Computed values

Compound & Space group & Case & observed & Functional & Remark & Result \\
\hline
rhombohedral GeSb2Se2Te2 & R3m & - & - & PET-OMat-S (machine-learned potential) & doubtful: it includes the strain energy of another functional's geometry & enthalpy of formation -0.1 eV/atom \\
tetragonal Ti3ZrN4 & P4/mmm & - & - & PBEsol & - & cell parameter a 3.055 Å; c-axis lattice parameter 8.596 Å; calculated density 6.020 g/cc; average nearest-neighbor distance 2.088 Å; shortest interatomic contact 2.051 Å \\
hexagonal TiNbS4 & P-6m2 & neutral V_{S} (next to 3 Ti), 24-atom simulation cell & - & LDA & doubtful: the cells may differ in a second way, such as a distortion that only some of them made, so their differences needn't come from the stated change & electronic DOS in a window of about ±0.4 eV centered on the Fermi energy 0.492 states/eV per atom \\
orthorhombic copper germanium telluride (Cu2GeTe3) & Imm2 & (100) slab, 4.3 Å slab & - & r²SCAN & - & E_vac − E_CBM 4.1 eV \\
monoclinic CaBAs(010) & C2/m & 5.3 Å slab & - & r²SCAN & doubtful: the cells may differ in a second way, such as a distortion that only some of them made, so their differences needn't come from the stated change & surface formation energy 0.1 J/m² \\
hexagonal indium monotelluride (InTe) & P-6m2 & nanosheet, N = 3 layers & - & PBE+D3 & - & VBM depth below vacuum 4.8 eV \\
alpha-tin monoxide & P4/nmm & nanosheet, N = 4 layers & SnO (P4/nmm): optical gap 4.2 eV (nanostructure, 1 layer, electron energy-loss onset) & LDA & - & calculated bandgap 0.3 eV \\
α-Ga2O3 & R-3c & As substituting for O, 8.33% As & - & PBEsol & - & net spin magnetic moment per cell 0.998 μB; largest single-site spin moment (m_max) 0.328 μB \\